With r2SCAN, we obtain for Be1 Ga2 O4 in Pnma a shear modulus of 62 GPa and a Young's modulus of 158 GPa.
Calculations on Pt3 Sb3 Te1 Y1 Zr2 in Cc with r2SCAN yield an energy of formation of -0.99 eV/atom.
With r²SCAN+rVV10, we obtain for Er5 Si3 in P63/mcm a volume of 23.2 Å³/atom.
Calculations on N2 Sr1 Ti1 in P4/nmm with HSE06 yield an energy of formation of -1.46 eV/atom.
Calculations on Cu1 Gd1 O2 in P63/mmc with HSE06 yield a calculated least direct gap of 4.03 eV and a calculated band gap with spin-orbit coupling of 3.86 eV.
Calculations on Ca1 Co2 O4 in P21/m (temperature: 300) with HSE06 yield a lattice thermal conductivity along c at 300 K by the Boltzmann equation in HSE06 of 17.34 W/(m K).
Calculations on Mo2 Si1 in Fddd with r2SCAN yield a volume of 14.4 Å³/atom.
With HSE06, we obtain for Be2 Mo1 O4 in Pnma a calculated least direct gap of 2.13 eV.
With HSE06, we obtain for Bi2 Cs1 Li3 Mg3 Se2 in I-4m2 a calculated least direct gap of 1.52 eV.
With r2SCAN, we obtain for ZnMoN2 in P63mc (no spin) a volume of 10.4 Å³/atom.
With HSE06, we obtain for half-Heusler TaFeSb a calculated band gap of 1.59 eV. Measurements on TaFeSb (F-43m) find a band gap of 0.53 eV (room-temperature FTIR reflectance).
With r2SCAN, we obtain for La3 Ni4 P4 in Immm a volume of 17.3 Å³/atom.
With r²SCAN+U, we obtain for Ag2 As1 Bi1 Ni2 O12 V2 in I41/acd a density of 6.22 g/cm³ and an energy above competing phases of 32 meV/atom.
Calculations on H3 Mg2 N1 O6 in P21 with HSE06 yield a calculated least direct gap of 5.32 eV.
With MPB, on r²SCAN+rVV10 with the gap of HSE06, we obtain for H6 N6 Os1 V2 in P63/mcm a least pitch of two waveguides at 1550 nm of 1018 nm.
Calculations on Mg3N2 (magnesium nitride) in Pbcn with HSE06 yield a calculated band gap of 2.60 eV. When Mg3N2 (anti-bixbyite, Ia-3) is measured, the band gap is 2.8 eV.
With r²SCAN+U, we obtain for Cs2 Cu1 O4 V1 in C2/m a calculated band gap of 3.14 eV.
With r²SCAN+rVV10, we obtain for RuSb2As2 in P21/c an energy of formation of -0.06 eV/atom.
Calculations on PaGe in Fm-3m with PBEsol yield a net moment of 0.00 μB/atom.
Calculations on ordered YSe0.75S0.25 in I4/mmm with r²SCAN+rVV10 yield an energy of formation of -2.09 eV/atom.
With HSE06, we obtain for Hg3FeS4 in Pmm2 a calculated least direct gap of 1.21 eV.
With r2SCAN, we obtain for Cr2 Si1 Te4 in Fd-3m a density of 5.58 g/cm³, a cohesive energy of 3.17 eV/atom and a states at Fermi level of 0.531 per eV per atom.
With r2SCAN, we obtain for Ag3 Sn1 in Fm-3m an energy of formation of 0.06 eV/atom. Measurements on Ag3 Sn1 (Pmmn) find a formation enthalpy of -18.8 kJ/mol, or -0.0486 eV per atom (extrapolated from measurements at 327 to 427 K, at 298 K, by electromotive force measurements).
With r2SCAN, we obtain for Hf3 Ni3 Sb4 in I-43d a net moment of 0.00 μB/atom.